* Sn2Ge5Si (P3m1), Sb_Sn (next to 1 Ge and 3 Si), 1 in every 8 substituted: GGA-PBE unit-cell parameter a 4.223 Å, c-axis length 13.75 Å, average bond length at the dopant site (4 nearest neighbors) 2.675 Å, ΔV_atom/V_atom 0.444 %
* NbAsP (C2/m): r²SCAN unit-cell parameter a 9.175 Å, lattice constant b 3.374 Å, c-axis length 7.642 Å, crystallographic density D_x 6.463 g/cm3, mean NN distance 2.494 Å, conventional unit cell angle β 120.3 degrees
* Se (P3121): PBE+D3(BJ) unit-cell parameter a 4.064 Å, c-axis length 5.134 Å [expt.: a = 4.364, c = 4.959 Å (gray, hexagonal)]
* GeSiO4 (C2221), N_O (site 1 of 2), 12.5% N doping: GGA-PBE unit-cell parameter a 7.320 Å, lattice constant b 7.203 Å, c-axis length 7.114 Å, average bond length at the dopant site (2 nearest neighbors) 1.774 Å, ΔV_atom/V_atom 2.116 %
* TiNbW2Al12 (Fmmm): GGA-PBEsol unit-cell parameter a 7.599 Å, lattice constant b 7.610 Å, c-axis length 16.78 Å
* Ta2TiC3 (P-3m1), B substituting for C (next to 3 Ta and 3 Ti), 1 in 12: GGA-PBE unit-cell parameter a 3.148 Å, c-axis length 7.684 Å, average bond length at the dopant site (6 nearest neighbors) 2.235 Å, ΔV_atom/V_atom 0.739 %
* K2PtC2 (P-3m1): r²SCAN unit-cell parameter a 5.124 Å, c-axis length 5.217 Å [expt.: a = 5.094, c = 5.227 Å (4 K, neutron powder diffraction)]
* HfTi2WSi8 (Pm): LDA unit-cell parameter a 7.003 Å, lattice constant b 3.554 Å, c-axis length 7.062 Å